Calculated properties

Formula  Space group  System  Functional  Remark  Result  observed
Li2YAlS4  I-42m  -  r2SCAN  -  shear modulus 22.5 GPa; Young's modulus 59 GPa  -
MnMgB4  #55  double counting: fixed, bands: r2scan, kelvin: 600  r2SCAN+DMFT at 600 K with a fixed double counting, paramagnetic, with an assumed rate for phonons  -  resistivity at 600 K by DMFT 395 μΩ cm  -
MgLaSb2(100) slab  #57  -  r2SCAN+rVV10  -  work function 4.22 eV  -
Mg4VO5  I4/mmm  temperature: 300  Boltzmann equation in r2SCAN+U  without scattering by spins  mean lattice thermal conductivity in r2SCAN+U at 300 K 31.7 W/(m K); lattice thermal conductivity in its worst direction at 300 K by the Boltzmann equation in r2SCAN+U 23.38 W/(m K); ratio of the best direction's lattice thermal conductivity to the worst's at 300 K by the Boltzmann equation in r2SCAN+U 1.54  -
Zr2YN3  #139  -  anisotropic Eliashberg theory in r2SCAN  -  superconducting temperature by anisotropic Eliashberg theory in r2SCAN, with any correction for spin-orbit coupling 8.4 K  -
Zn4Si10O23F2  #1  -  HSE06  -  calculated band gap 5.80 eV  -
Hg2La  #191  -  r2SCAN  -  bulk modulus 57 GPa  -
Sc2WC2N  P63/mmc  -  r2SCAN  -  formation energy -1.02 eV/atom  -
triclinic Bi2Rh  -  -  r2SCAN+D4  -  volume 25.6 Å³/atom  Bi2Rh (P21/c): volume 24.14 Å³/atom (diffraction)
CsCu3O2  P-3m1  (0001) surface  r2SCAN  -  surface energy 0.29 J/m2  -
Nb5Ta2Hf  #160  -  r2SCAN  -  shear modulus 42 GPa; Young's modulus 115 GPa  -
Mn4KGeAs2  #123  double counting: fixed, bands: r2scan, kelvin: 600  r2SCAN+DMFT at 600 K with a fixed double counting, paramagnetic, with an assumed rate for phonons  -  resistivity at 600 K by DMFT 512 μΩ cm; paramagnet's Seebeck coefficient at 600 K by DMFT 4 μV/K  -